DFT results

HSEsol gives SrIn2O4 in Ama2 (under biaxial strain of -0.75% in the (001) plane) a computed band gap of 2.7 eV. Experimentally, unstrained SrIn2O4 (orthorhombic, Pnma) has a band gap of 3.67 eV (powder, diffuse reflectance).
DFT (PBEsol) gives GeSi3 in P-4m2 a computed band gap of 0.2 eV.
HLE16 predicts that C24H56BiI9N4 in P-1 (+1.5% [010] uniaxial strain) has a computed band gap of 2.0 eV. In the lab, unstrained C24H56BiI9N4 (P-1) shows an optical gap of 1.58 eV (absorption onset).
DFT (PBEsol) predicts that V2CrB6 in P6/mmm has a computed band gap of 0.0 eV.
evGW0@r2SCAN gives C12H10Cl2ZnN2O4 in P-1 a computed band gap of 5.6 eV.
PBE0-1/3 gives ordered Mg0.25Hg0.75S0.5Se0.5 in R3m (under biaxial strain of +2% in the (0001) plane) a computed band gap of 1.6 eV.
SCAN predicts that NbPd in P2/m has a computed band gap of 0.0 eV.
r2SCAN+D3(BJ)-ATM gives CS2 in Pnma (under 1 GPa) a computed band gap of 2.8 eV.
mBJ predicts that Ruddlesden-Popper Sr2TiO4 in I4/mmm (under biaxial strain of +1% in the (001) plane) has a computed band gap of 2.9 eV. In the lab, unstrained Sr2TiO4 (Ruddlesden-Popper n=1 layered perovskite, tetragonal, I4/mmm) shows a band gap of 3.33 eV (powder, UV-Vis diffuse reflectance).
hybrid DFT (HSE06) predicts that Pb3CdSe4 in I4/mmm has a computed band gap of 0.5 eV.
HSEsol gives In3Se in Imm2 a computed band gap of 0.0 eV.
rMS-RPBEl gives LaPtAu2 in C2/c a computed band gap of 0.0 eV.
LAK predicts that Sn3Te4 in R-3m has a computed band gap of 0.0 eV.
GW (G0W0 from r2SCAN) gives CdIn4Se7 in C2/c (in the CdGa4Se7 lattice) a computed band gap of 1.3 eV.
DFT (PBEsol) gives Cu2SnTe3 in Cmc21 (-2% biaxial strain in the (001) plane) a computed band gap of 0.0 eV.
hybrid DFT (HSE06) gives GaAl4SbAs4 in Imm2 a computed band gap of 1.5 eV.
hybrid DFT (HSE06) gives α-WO3 in P4/nmm (under +4.5% shear between [100] and [001]) a computed band gap of 1.7 eV. As measured, unstrained WO3 (phase not stated) has a band gap of 2.8 eV (indirect, approximate).
hybrid DFT (HSE06) gives ordered Mg0.8Hg0.2Te in R-3m a computed band gap of 0.0 eV.
hybrid DFT (HSE06) gives CsO2Cl in Cmcm (+3% biaxial strain in the (100) plane, other dimensions held) a computed band gap of 4.4 eV.
DFT (LDA) gives Ti3Ir2PdZnIn2 in Amm2 (in the Zr3Ir2PdZnIn2 lattice) a computed band gap of 0.0 eV.
DFT (PBEsol) predicts that CaCdOS in P6_3mc has a computed band gap of 1.7 eV.
HSE12 predicts that beta-oxygen (O) has a computed band gap of 5.4 eV.
hybrid DFT (HSE06) gives SrTa4O11 in P6322 a computed band gap of 5.1 eV.
hybrid DFT (HSE06) predicts that SrCa2In4O9 in R32 has a computed band gap of 3.1 eV.